DFT results

Zn6GaSb in P-6m2; PBE; formation energy 0.1 eV per atom
Mn5CdSe in No. 123, +0.8% biaxial strain in the (001) plane; PBEsol; total magnetic moment per atom 0.0 μ_B/atom
Ge3Si in No. 186, -2.4% biaxial strain in the (0001) plane; Tersoff (force field); wavenumber of the lowest-lying optical phonon at the Brillouin zone centre (negative if imaginary) 76.69 cm^-1
Pb3CdSnS5 in No. 107; r²SCAN (remark: doubtful: the gap is so narrow that the bands may be inverted); direction-averaged hole mass mh (harmonic mean) 0.167 mₑ
MgZr2TiBi2 in No. 71, -1% biaxial strain in the (001) plane; PBE; density of states N(E) averaged over approximately EF ± 0.2 eV 0.654 states/eV per atom; total energy per atom referenced to zero strain 2.158 meV atom⁻¹; mean biaxial stress (tension positive) -1.452 GPa
TaAl in No. 123; PBE; mean Fermi velocity ⟨vF⟩ 5.367 10⁵ m/s
Hg2STe in No. 156; Stillinger-Weber (force field); volume 29 Å3/atom
Al6As2PSb3 in No. 8, +2.25% shear strain between [100] and [010]; PBEsol; conduction-band effective mass 0.12 mₑ
InGaAl2N4 in No. 111, +0.5% biaxial strain in the (001) plane; PBE0; calculated Eg^dir 3.820 eV
LaScHf2O7 in No. 15, C2 order with 33% unlike pairs; r²SCAN (remark: doubtful: it includes the strain energy of another functional's geometry); formation energy -3.7 eV per atom
InGaO3 in No. 161, -3% biaxial strain in the (0001) plane; PBEsol (remark: doubtful); direction-averaged hole mass mh (harmonic mean) 1.747 mₑ
BaCaZrTiO6 in No. 216; PBEsol; volume 13 Å3/atom
BiSb3Se2Te4 in No. 160, +3% biaxial strain in the (0001) plane, other dimensions held; PBE+D3(BJ) (remark: doubtful: the gap is so narrow that the bands may be crossed or inverted); calculated Eg^dir 0.093 eV
FeSe in P63/mmc, +1.5% uniaxial strain along [1-100]; PBEsol; density of states N(E) averaged over approximately EF ± 0.2 eV 1.050 states/eV per atom; mean Fermi velocity ⟨vF⟩ 2.714 10⁵ m/s; electron spin polarization in an energy window around EF -36.76 %; largest on-site spin moment 1.778 μ_B; total energy per atom referenced to zero strain 1.114 meV atom⁻¹; tension-positive uniaxial stress 1.575 GPa
TaSiC2 in P63mc; PET-OMat-S (machine-learned potential); formation energy 0.1 eV per atom
tetragonal hafnium oxide, at 8 GPa; PBE0@PBE; calculated bandgap energy 7.2 eV [measured: HfO2 (amorphous) at ambient pressure: band gap = 5.7 eV (electron energy loss spectroscopy)]
gamma-Fe2SiO4 in Fd-3m, -1.5% biaxial strain in the (001) plane; PBE; total magnetic moment per atom 1.1 μ_B/atom
LiAgFeNi3O8 in No. 160; PBEsol; density of states N(E) averaged over approximately EF ± 0.4 eV 0.487 states/eV per atom; electron spin polarization in an energy window around EF -60.32 %; largest on-site spin moment 1.361 μ_B
WMo3Te8 in No. 25, +1% uniaxial strain along [100], other dimensions held; rev-vdW-DF2; total energy per atom referenced to zero strain 0.903 meV atom⁻¹; tension-positive uniaxial stress 1.222 GPa
rock-salt vanadium carbide in No. 225, at 12 GPa; GFN1-xTB (tight binding); volume 8 Å3/atom [measured: VC (Fm-3m) at ambient pressure: volume = 9.14 Å³/atom (diffraction)]
AgCuGa in No. 160; LDA (remark: doubtful); density of states N(E) averaged over approximately EF ± 0.2 eV 0.304 states/eV per atom
Zr2Mo2C3Si in P63mc, +0.75% uniaxial strain along [1-100]; r²SCAN; volume 13 Å3/atom
ScTaMnCo in P4mm; PBEsol (remark: doubtful); density of states N(E) averaged over approximately EF ± 0.2 eV 0.510 states/eV per atom
CdSnSeTe in No. 187; r2SCAN+rVV10 (remark: doubtful: it includes the strain energy of another functional's geometry); formation energy -0.2 eV per atom